DFT results

formula & space group & system & method & remark & result & observed \\
\hline
RbMg3CdP3 & Pmm2, orthorhombic & - & LDA & - & min. optical phonon freq. at Γ (imag. as negative) 49.48 1/cm & - \\
Pb2MgZnTe4 & Pm, monoclinic & - & MS2 & - & theoretical direct band gap 1.696 eV & - \\
Sb2S3 & Fddd, orthorhombic & - & HSE06 & - & theoretical direct band gap 0.708 eV; median optical transition energy E_med 3.095 eV & Sb2S3 (Pnma): smallest direct gap 1.72 eV (single crystal, direct, optical absorption) \\
Ta4GaGeC2 & P-6m2, hexagonal & - & MACE-MPA-0 (machine-learned potential) & - & V/N 14.3 Å3/atom & - \\
TiFe4Ir & F-43m, cubic & -2.4% [001] uniaxial strain & MACE-MPA-0 (machine-learned potential) & - & V/N 12.7 Å3/atom & - \\
NaBe4P3 & R-3m, rhombohedral & - & SevenNet-l3i5 (machine-learned potential) & - & min. optical phonon freq. at Γ (imag. as negative) 108.3 1/cm & - \\
YGaN2 & R-3m & - & LDA & - & min. optical phonon freq. at Γ (imag. as negative) 94.45 1/cm & - \\
TaNbAs2 & Imm2, orthorhombic & +1.2% (001) biaxial strain & vdW-DF2 & - & elastic strain energy 4.071 meV atom⁻¹; mean in-plane stress σ∥ (positive = tensile) 2.934 GPa & - \\
C6H18Cl4P2Si & P21/c & - & r2SCAN+D3(BJ) & - & theoretical direct band gap 4.742 eV & - \\
Mg2Cd3S5 & I-4m2, tetragonal & at the lattice parameters of Mg2Cd3Se5 & mBEEF & - & theoretical band gap 2.19 eV & - \\
K3TaSeTe3 & R3m, rhombohedral & -0.5% [0001] uniaxial strain & r²SCAN & - & CBM effective mass 1.00 m_0 & - \\
NiPd5Si3 & I-4m2 & - & r2SCAN+rVV10 & - & V/N 14.7 Å3/atom & - \\
Pb4HgSeTe4 & I4/mmm, tetragonal & - & HSE06 & - & strong-absorption edge at α = 10 × 10⁴ cm⁻¹ 1.550 eV; reflectivity at 589 nm 55.84 %; extinction coefficient k at 589 nm 2.438; n at 193 nm 0.983; extinction coefficient k at 193 nm 1.470 & - \\
ScSeF & Pmmn, orthorhombic & - & rev-vdW-DF2 & doubtful & directionally averaged hole effective mass (harmonic mean) 0.449 m_0 & - \\
RuFeCoGa & F-43m, cubic & - & v2-sregTM & - & total magnetic moment per atom 1.08 μB/atom & - \\
CoNi3SiGe & P3m1, trigonal & - & r²SCAN & - & unit-cell parameter a 3.905 Å; unit cell dimension c 4.988 Å; theoretical density 8.464 g/cm^3; avg. NN distance rNN 2.323 Å; shortest bond length from Co to its first coordination sphere 2.449 Å; first-shell Co bond distance (max.) 2.626 Å & - \\
Cs2HI & P4/mbm, tetragonal & +0.5% (001) biaxial strain & PET-OMAD-S+D3(BJ) (machine-learned potential) & - & min. optical phonon freq. at Γ (imag. as negative) -45.55 1/cm & - \\
Na2AgAuTe2 & P-6m2, hexagonal & - & PET-OMat-S (machine-learned potential) & - & isotropic shear modulus μ (Hill approximation) 11.21 GPa; VRH Young's modulus 29.76 GPa; c11 85.60 GPa; c12 50.45 GPa; c13 8.99 GPa; c33 23.59 GPa & - \\
Ag4InGaB2S8 & C2, monoclinic & - & GGA-PBEsol & - & directionally averaged hole effective mass (harmonic mean) 0.872 m_0 & - \\
Cs2NaMnH6 & P-3m1, trigonal & - & mBJ & - & largest atomic spin magnetic moment 1.840 μ_B & - \\
CO2 & P42/mnm, tetragonal & external pressure of 4 GPa & HSE06+D3 & - & V/N 11.8 Å3/atom & CO2 (Pa-3) at ambient pressure: volume 14.82 Å³/atom (150 K, diffraction) \\
BaTa2S6 & C2/m, monoclinic & -1% (100) biaxial strain & r²SCAN & - & directionally averaged hole effective mass (harmonic mean) 0.583 m_0; elastic strain energy 1.610 meV atom⁻¹; mean in-plane stress σ∥ (positive = tensile) -0.891 GPa & - \\
Ag4Ba2SrCaBi4 & C2/m, monoclinic & - & HSE06 & - & electronic density of states near the Fermi level (within about 0.4 eV) 0.033 states/eV per atom & - \\
WSSe & P3m1 & -0.75% biaxial strain in the (0001) plane & GFN1-xTB (tight binding) & doubtful: it relaxed to a cell whose proportions differ from the given one's by over 8% & CBM effective mass 0.60 m_0 & - \\
KAgC2N2 & R-3m, rhombohedral & -2% [1-100] uniaxial strain & TASK & doubtful & directionally averaged hole effective mass (harmonic mean) 3.468 m_0 & - \\
Li5PO5 & C2/m, monoclinic & - & r²SCAN & - & V/N 7.9 Å3/atom & - \\
HfZr2VSe8 & P2/m & - & rev-vdW-DF2 & - & electronic density of states near the Fermi level (within about 0.4 eV) 0.372 states/eV per atom; spin polarization ratio near the Fermi energy 58.66 %; largest atomic spin magnetic moment 1.251 μ_B & - \\
YFeC2 & Cc & - & r²SCAN & - & ΔEf -0.29 eV/atom & - \\
Sr2RuAgZn6 & C2/m, monoclinic & - & HSE06 & - & theoretical band gap 0.00 eV & - \\
Mg4RuAu3 & P4/mmm, tetragonal & - & GGA-PBEsol & - & electronic density of states near the Fermi level (within about 0.2 eV) 0.579 states/eV per atom & - \\
Na2HI & P4/mmm, tetragonal & - & PBEsol+D3 & - & V/N 26.1 Å3/atom & - \\
Au5Sn4Bi & P3m1, trigonal & - & LDA+SOC & doubtful: it includes the strain energy of another functional's geometry & ΔEf 0.00 eV/atom & - \\